First-principles data

Crystal  Space group  System  experimental value  Functional  Remark  Result
AuCu5  Pmmn, no. 59  under uniaxial strain of +1.5% in the [001] direction, other dimensions fixed  -  PBEsol  -  density of states within about 0.4 eV of the Fermi level 0.302 states/eV per atom; energy relative to the unstrained cell 1.860 meV/atom; uniaxial stress, positive in tension 3.538 GPa
PbSb2O6-type MnSb2O6  -  -  MnSb2O6 (P321): band gap 1.78 eV (nanostructure, photoacoustic spectroscopy)  r2SCAN+SOC  -  theoretical band gap 0.91 eV
C6Cl4O2  P21/c, no. 14  under biaxial strain of +4.5% in the (001) plane  unstrained C6Cl4O2 (P21/c): volume 16.71 Å³/atom (123 K, diffraction)  CHGNet 0.3.0+D3(BJ) (machine-learned potential)  doubtful: it relaxed to a cell whose proportions differ from the given one's by over 8%  volume 16.6 Å³/atom
β-ZrSi  Cmcm, no. 63  [100] axis strained uniaxially by +1.5%  -  r2SCAN  -  density of states within about 0.2 eV of the Fermi level 0.256 states/eV per atom; mean Fermi velocity 4.965 10⁵ m/s; energy relative to the unstrained cell 2.147 meV/atom; uniaxial stress, positive in tension 2.625 GPa
Sr2PtIn3Ga4  P-4m2, no. 115  -  -  WC  doubtful  density of states within about 0.2 eV of the Fermi level 0.339 states/eV per atom
CaNb2O6  P4/mmm, no. 123  -  -  r2SCAN  doubtful  hole mass (harmonic mean over directions) 1.490 m_e
Ag2SbAlTe4  C2, no. 5  -  -  PBEsol  doubtful: it relaxed to a cell whose proportions differ from the given one's by over 8%  volume 32.9 Å³/atom
Hf2PdNi3Al2  P3m1, no. 156  under uniaxial strain of -1.5% in the [11-20] direction, other dimensions fixed  -  vdW-DF2  -  theoretical band gap 0.00 eV